At the HSE06+D3(BJ) level, O substituting for S in SiSSe (P-1) (1 in 12) shows a calculated largest eigenvalue gap in the neighborhood of the Fermi level of 3.687 eV and a calculated highest occupied to lowest unoccupied eigenvalue gap of 3.687 eV.

When undoped MgSiO3 (enstatite, Pbca) is measured, the band gap is 8.8 eV (300 K, normal-incidence specular reflectance). According to HSE06, Co$_{Mg}$ in MgSiO$_3$ post-perovskite (Cmcm) (1 out of 6) has a calculated largest eigenvalue gap in the neighborhood of the Fermi level of 4.992 eV, a calculated highest occupied to lowest unoccupied eigenvalue gap of 4.992 eV, a total spin magnetic moment of the cell of 3 μB and a maximum spin magnetic moment on a single atom of 2.696 μB.

Experimentally, undoped Ag2CdSiS4 (Pmn21) has a band gap of 2.56 eV (powder, diffuse reflectance). At the PBE0 level, Bi$_{S}$ (site 1 of 3) in wurtz-stannite Ag$_2$CdSiS$_4$ (1 out of 16) shows a calculated largest eigenvalue gap in the neighborhood of the Fermi level of 1.495 eV, a calculated highest occupied to lowest unoccupied eigenvalue gap of 1.495 eV, a total spin magnetic moment of the cell of 1 μB and a maximum spin magnetic moment on a single atom of 0.270 μB.

Experimentally, CsCdCl3 (P63/mmc) has an optical gap of 4.75 eV (optical absorption). At the r²SCAN level, cubic CsCdCl$_3$ (Pm-3m) shows a calculated largest eigenvalue gap in the neighborhood of the Fermi level of 2.483 eV and a calculated highest occupied to lowest unoccupied eigenvalue gap of 2.483 eV.

According to LAK, Cs$_{Rb}$ in H2 O2 P1 Rb1 (Pnma) (Cs doping level: 25%) has a calculated largest eigenvalue gap in the neighborhood of the Fermi level of 5.476 eV and a calculated highest occupied to lowest unoccupied eigenvalue gap of 5.476 eV.

According to HSE06, Hg$_{Ga}$ in Al2 Ga1 P3 (P2$_1$) (1 out of 4) has a calculated largest eigenvalue gap in the neighborhood of the Fermi level of 1.870 eV and a calculated highest occupied to lowest unoccupied eigenvalue gap of 0.000 eV.

According to HSE06, S$_{Se}$ (next to 3 Na, 2 Sc and 1 Y) in Na2 Sc1 Se4 Y1 (P2/m) (S doping level: 4.17%) has a calculated largest eigenvalue gap in the neighborhood of the Fermi level of 2.421 eV and a calculated highest occupied to lowest unoccupied eigenvalue gap of 2.421 eV.

According to optB88-vdW, Al1 B5 Ga2 N8 (R3m) has a calculated largest eigenvalue gap in the neighborhood of the Fermi level of 2.311 eV and a calculated highest occupied to lowest unoccupied eigenvalue gap of 2.311 eV.